mBEEF run on CrAs₃Se₆S₂ in C2/m finished: density of states within about 0.4 eV of the Fermi level = 0.331 states/eV per atom, spin polarisation near the Fermi level = 0.80 %, largest spin moment on one atom = 2.776 μB
MVS run on CrN in I4/mmm, ε_biax = -1% in the (110) plane finished: density of states within about 0.4 eV of the Fermi level = 0.227 states/eV per atom, largest spin moment on one atom = 2.650 μB; vs expt.: unstrained CrN (orthorhombic, Pnma): ordered moment 2.4 μB (for Cr)
LDA run on C₂CuN₂Se₂ in P2₁/c, lattice fixed to that of C₂HgN₂Se₂ finished: density of states within about 0.4 eV of the Fermi level = 0.432 states/eV per atom, spin polarisation near the Fermi level = -16.72 %, largest spin moment on one atom = 0.240 μB
HSE06 run on Y₇Ni₂TeSe in Imm2 finished: density of states within about 0.4 eV of the Fermi level = 0.640 states/eV per atom
TM run on Ti₂VSnSe₈ in P3m1 finished: density of states within about 0.4 eV of the Fermi level = 0.419 states/eV per atom, spin polarisation near the Fermi level = 38.69 %, largest spin moment on one atom = 1.302 μB
mBEEF run on Ta₁₁Cr in Cmmm finished: density of states within about 0.4 eV of the Fermi level = 1.256 states/eV per atom
rev-vdW-DF2 run on Hf₂NbTe₆ in P3̄1m, ordering with P3̄1m symmetry, 67% of pairs unlike finished: density of states within about 0.4 eV of the Fermi level = 0.540 states/eV per atom
HSE06 run on Li₂TaO₃ in C2/m, Immm-ordered finished: density of states within about 0.4 eV of the Fermi level = 0.133 states/eV per atom
PBEsol run on Sn₂FeTe₂F₂ in P4̄m2 finished: density of states within about 0.4 eV of the Fermi level = 0.505 states/eV per atom, largest spin moment on one atom = 2.568 μB
r2SCAN run on MnRh₂Pb₄ in P4/mmm (remark: not the ground state) finished: density of states within about 0.4 eV of the Fermi level = 0.599 states/eV per atom, largest spin moment on one atom = 4.283 μB
AM05 run on CrPt₃ in I4/mmm, moments aligned in the same direction finished: density of states within about 0.4 eV of the Fermi level = 1.109 states/eV per atom, spin polarisation near the Fermi level = 43.94 %, largest spin moment on one atom = 2.195 μB; vs expt.: CrPt3 (Pm-3m): ordered moment 2.88 μB (for Cr, polarized neutron diffraction)
rev-vdW-DF2 run on HfSnSe₂Te₂ in P3m1, at 6 GPa finished: density of states within about 0.4 eV of the Fermi level = 0.394 states/eV per atom
PBEsol run on Cu4IrNiAl6 in P4mm finished: density of states within about 0.4 eV of the Fermi level = 0.259 states/eV per atom
HSE06 run on WSTe in F4̄3m finished: density of states within about 0.4 eV of the Fermi level = 0.546 states/eV per atom
PBEsol run on CaAs in P6̄2m, under uniaxial strain of -0.5% in the [0001] direction finished: density of states within about 0.4 eV of the Fermi level = 0.140 states/eV per atom, energy relative to the unstrained cell = 0.163 meV/atom, uniaxial stress, positive in tension = -0.454 GPa
rev-vdW-DF2+SOC run on Hf₃VS₈ in R3̄m (remark: doubtful) finished: density of states within about 0.4 eV of the Fermi level = 0.333 states/eV per atom, largest spin moment on one atom = 1.012 μB